Task: estimate the rVV10 result for Mo1 Se1 Te3 Ti1 in No. 156.
Answer: incompressibility 37 GPa

Q: What does SevenNet-l3i5 (machine-learned potential) give for intermetallic Y3RuZn2 in No. 123?
A: The incompressibility is 84 GPa.

Q: What does SOGGA11 give for Ga2AlNAs2 in I-4m2?
A: The incompressibility is 97 GPa.

Q: What does PBEsol give for magnesium scandium carbide (Mg2Sc6C) in No. 225?
A: The incompressibility is 63 GPa.

Task: estimate the r2SCAN result for strontium manganese copper phosphide (SrMnCuP2) in No. 119 (remark: not the ground state; doubtful).
Answer: incompressibility 66 GPa

Q: What does PET-MAD-S 1.6 (machine-learned potential) give for Zr2MoAu in P4/mmm?
A: The incompressibility is 120 GPa.

Task: estimate the r2SCAN result for cotunnite-type MgH2.
Answer: incompressibility 65 GPa
Experiment gives MgH2 (TiO2 type, P42/mnm) a bulk modulus of 45 GPa.

Q: What does PBEsol give for NbInSn in Cmcm?
A: The incompressibility is 116 GPa.

Q: What does PET-OMat-S (machine-learned potential) give for intermetallic Ta3Ni2 in No. 139?
A: The incompressibility is 194 GPa.

Task: estimate the PET-MAD-S 1.6 (machine-learned potential) result for Ag2 Se1 Te3 Y2 in No. 8.
Answer: incompressibility 46 GPa

Q: What does PBEsol give for strontium yttrium silver selenide (SrYAgSe3) in No. 12?
A: The incompressibility is 55 GPa.

Q: What does r2SCAN give for lanthanum vanadium oxide (LaVO4) in No. 88 (initialized in the C2/c phase)?
A: The incompressibility is 134 GPa.
Experiment gives LaVO4 (P21/c) a bulk modulus of 99 GPa (equation of state).